DFT results

1. orthorhombic KCaBi (space group Pnma, No. 62), temperature: 300: Boltzmann equation in PET-MAD (on a structure that the potential relaxed and DFT didn't) average κL at 300 K (MLIP, BTE) 1.20 W/m-K, lattice contribution to the thermal conductivity at 300 K, maximum over all directions (Boltzmann transport, machine-learnt potential) 1.60 W/m-K, smallest eigenvalue of κ_lat (ML potential, phonon BTE, T = 300 K) 0.90 W/m-K, ratio of κL along the most conductive direction to that along the least conductive at 300 K (Boltzmann transport, ML interatomic potential) 1.85, isotopically pure mean κL at 300 K (MLIP, BTE) 1.20 W/m-K, average phonon linewidth as a percentage of frequency at 300 K from a BTE calculation with a machine learning potential (MLP) 2.2 %
2. perovskite BaZrS3 (space group Pnma, No. 62), temperature: 300: Boltzmann equation in PET-MAD, on a structure that the potential relaxed and DFT didn't average κL at 300 K (MLIP, BTE) 2.03 W/m-K, lattice contribution to the thermal conductivity at 300 K, maximum over all directions (Boltzmann transport, machine-learnt potential) 2.26 W/m-K, smallest eigenvalue of κ_lat (ML potential, phonon BTE, T = 300 K) 1.91 W/m-K, ratio of κL along the most conductive direction to that along the least conductive at 300 K (Boltzmann transport, ML interatomic potential) 1.18, isotopically pure mean κL at 300 K (MLIP, BTE) 2.04 W/m-K, average phonon linewidth as a percentage of frequency at 300 K from a BTE calculation with a machine learning potential (MLP) 4.0 %; vs measured: thermal conductivity = 1.55 W/(m K) (295 K, time-domain thermoreflectance)
3. tetragonal Na5LaW4O16 (space group I41/a, No. 88), temperature: 300: Boltzmann equation in PET-MAD, on a structure that the potential relaxed and DFT didn't average κL at 300 K (MLIP, BTE) 1.03 W/m-K, lattice contribution to the thermal conductivity at 300 K, maximum over all directions (Boltzmann transport, machine-learnt potential) 1.06 W/m-K, smallest eigenvalue of κ_lat (ML potential, phonon BTE, T = 300 K) 1.01 W/m-K, ratio of κL along the most conductive direction to that along the least conductive at 300 K (Boltzmann transport, ML interatomic potential) 1.05, isotopically pure mean κL at 300 K (MLIP, BTE) 1.03 W/m-K, average phonon linewidth as a percentage of frequency at 300 K from a BTE calculation with a machine learning potential (MLP) 4.8 %
4. K2LiWSb3O12 (space group P312), temperature: 300: Boltzmann equation in PET-MAD, on a structure that the potential relaxed and DFT didn't average κL at 300 K (MLIP, BTE) 3.13 W/m-K, lattice contribution to the thermal conductivity at 300 K, maximum over all directions (Boltzmann transport, machine-learnt potential) 4.40 W/m-K, smallest eigenvalue of κ_lat (ML potential, phonon BTE, T = 300 K) 0.58 W/m-K, ratio of κL along the most conductive direction to that along the least conductive at 300 K (Boltzmann transport, ML interatomic potential) 7.52, isotopically pure mean κL at 300 K (MLIP, BTE) 3.15 W/m-K, average phonon linewidth as a percentage of frequency at 300 K from a BTE calculation with a machine learning potential (MLP) 2.8 %
5. cubic NaBaP (space group F-43m, No. 216), temperature: 300, grain: 50: Boltzmann equation in PET-MAD, on a structure that the potential relaxed and DFT didn't average κL at 300 K (MLIP, BTE) 3.05 W/m-K, lattice contribution to the thermal conductivity at 300 K, maximum over all directions (Boltzmann transport, machine-learnt potential) 3.05 W/m-K, smallest eigenvalue of κ_lat (ML potential, phonon BTE, T = 300 K) 3.05 W/m-K, ratio of κL along the most conductive direction to that along the least conductive at 300 K (Boltzmann transport, ML interatomic potential) 1.00, isotopically pure mean κL at 300 K (MLIP, BTE) 3.06 W/m-K, average phonon linewidth as a percentage of frequency at 300 K from a BTE calculation with a machine learning potential (MLP) 3.6 %
6. CdP2O6 (space group C2/c), temperature: 300: Boltzmann equation in PET-MAD, on a structure that the potential relaxed and DFT didn't average κL at 300 K (MLIP, BTE) 1.66 W/m-K, lattice contribution to the thermal conductivity at 300 K, maximum over all directions (Boltzmann transport, machine-learnt potential) 3.43 W/m-K, smallest eigenvalue of κ_lat (ML potential, phonon BTE, T = 300 K) 0.64 W/m-K, ratio of κL along the most conductive direction to that along the least conductive at 300 K (Boltzmann transport, ML interatomic potential) 5.35, isotopically pure mean κL at 300 K (MLIP, BTE) 1.67 W/m-K, average phonon linewidth as a percentage of frequency at 300 K from a BTE calculation with a machine learning potential (MLP) 7.6 %
7. tetragonal CuGa2AsS2 (space group I-4m2, No. 119), temperature: 300: Boltzmann equation in PET-MAD, on a structure that the potential relaxed and DFT didn't average κL at 300 K (MLIP, BTE) 8.02 W/m-K, lattice contribution to the thermal conductivity at 300 K, maximum over all directions (Boltzmann transport, machine-learnt potential) 9.05 W/m-K, smallest eigenvalue of κ_lat (ML potential, phonon BTE, T = 300 K) 5.97 W/m-K, ratio of κL along the most conductive direction to that along the least conductive at 300 K (Boltzmann transport, ML interatomic potential) 1.51, isotopically pure mean κL at 300 K (MLIP, BTE) 8.07 W/m-K, average phonon linewidth as a percentage of frequency at 300 K from a BTE calculation with a machine learning potential (MLP) 2.2 %
8. hexagonal LiReN2 (space group P63/mmc, No. 194), temperature: 300: Boltzmann equation in PET-MAD, on a structure that the potential relaxed and DFT didn't average κL at 300 K (MLIP, BTE) 29.99 W/m-K, lattice contribution to the thermal conductivity at 300 K, maximum over all directions (Boltzmann transport, machine-learnt potential) 42.21 W/m-K, smallest eigenvalue of κ_lat (ML potential, phonon BTE, T = 300 K) 5.54 W/m-K, ratio of κL along the most conductive direction to that along the least conductive at 300 K (Boltzmann transport, ML interatomic potential) 7.62, isotopically pure mean κL at 300 K (MLIP, BTE) 30.55 W/m-K, average phonon linewidth as a percentage of frequency at 300 K from a BTE calculation with a machine learning potential (MLP) 1.9 %